Q: What does rev-vdW-DF2 give for trigonal GeBi3SbTe7 (P3m1) (under biaxial strain of -1.5% in the (0001) plane)?
A: The strain perpendicular to the (0001) plane is 1.721 %.

Q: What does PET-MAD-S 1.6 (machine-learned potential) give for AgAuCl2 (R-3m) (remark: without LO-TO splitting)?
A: The maximum zone-center phonon frequency (no LO-TO splitting) is 192 cm-1.

When SnO2 (P42/mnm) is measured, the formation enthalpy is -580.8 kJ/mol (298 K, combustion calorimetry).
Task: estimate the PBEsol result for cassiterite (tin(IV) oxide).
Answer: formation energy per atom -1.54 eV atom⁻¹

Q: What does LDA give for orthorhombic Sr3ZrHfTiO9 (Amm2) (external pressure of 10 GPa)?
A: The electron effective mass is 0.57 mₑ.

Task: estimate the PBE result for YSc2InN4 (P2/m) (-1% uniaxial strain along [001]) (remark: doubtful).
Answer: low-frequency dielectric constant 56.5

Q: What does PBEsol give for monoclinic ordered Cd0.25Zn0.75Te (Cm) (-2.25% (001) biaxial strain, out-of-plane dimension fixed)?
A: The calculated bandgap energy is 1.09 eV.

Q: What does PBEsol give for monoclinic WMoN3F3 (Cm) (under biaxial strain of -1.2% in the (100) plane)?
A: The cell length a is 7.831 Å, the b is 7.889 Å, the unit cell dimension c is 3.896 Å, the calculated density is 5.227 g cm⁻³, the mean NN distance is 1.852 Å and the smallest first-neighbour distance of nitrogen is 1.703 Å.

Q: What does PBE give for tetragonal GeScSbSe2Te2 (I-4m2) (+2.4% uniaxial strain parallel to [001])?
A: The E_strained − E_unstrained is 5.155 meV/atom and the axial stress under uniaxial loading (tensile positive) is 2.304 GPa.

Task: estimate the rVV10 result for Sr2CoWS6 (Fm-3m) (at 4 GPa).
Answer: maximum atom-resolved spin moment 0.858 μB

As measured, LiGaO2 (Pna21) has a band gap of 5.6 eV (powder, optical band gap).
Task: estimate the r2SCAN result for trigonal lithium metagallate (P3m1).
Answer: calculated bandgap energy 1.11 eV

Experiment gives unstrained WS2 (P63/mmc) a band gap of 1.4 eV (indirect, bulk).
Q: What does GW (G0W0@PBE) give for hexagonal tungsten(IV) sulfide (P63/mmc) (+2% uniaxial strain parallel to [11-20])?
A: The calculated bandgap energy is 1.33 eV.

Q: What does PBEsol give for cubic BaCd4La intermetallic (F-43m)?
A: The calculated density is 7.602 g cm⁻³, the mean NN distance is 3.200 Å, the cell length a is 8.592 Å and the average distance from the Cd site to its 6 nearest neighbors is 3.038 Å.

Experimentally, InAs (P63mc) has a highest zone-centre phonon of 217.2 cm⁻¹ (nanostructure, 78 K, Raman scattering).
Q: What does r2SCAN give for wurtzite indium monoarsenide (P63mc) (remark: without LO-TO splitting)?
A: The maximum zone-center phonon frequency (no LO-TO splitting) is 212 cm-1.

Experiment gives unstrained HgGa2S4 (I-4) a smallest direct gap of 2.85 eV (single crystal, 300 K, approximate, onset of direct transitions, Schottky barrier photosensitivity spectrum).
Task: estimate the PBEsol result for defect chalcopyrite mercury gallium sulfide (under biaxial strain of +1% in the (001) plane).
Answer: calculated minimum vertical band gap 1.597 eV

Q: What does PET-OMat-S (machine-learned potential) give for rhombohedral Ti3CN (R-3)?
A: The volume per atom is 11.6 Å3/atom.

Q: What does MACE-MPA-0 (machine-learned potential) give for GeSiCSn (Pmn21) (+1% uniaxial strain along [001])?
A: The volume per atom is 18.8 Å3/atom.